We ran DFT-r2SCAN on AlTaO₄ (aluminium tantalate) in I4₁md and found that its cell volume per atom is 10 Å3/atom. Experimentally, AlTaO4 (C2/m) has a volume of 11.73 Å³/atom (diffraction).